DFT results

Formula, Space group, System, Theory, Result, lab value
Hf2Sn2PtS10, P3m1, -, DFT-LDA, E_f -0.99 eV/atom, -
Ru, -, under biaxial strain of -3% in the (10-10) plane, EAM (force field), atomic volume 13.3 A^3/atom, unstrained Ru (P63/mmc): volume 13.55 Å³/atom (diffraction)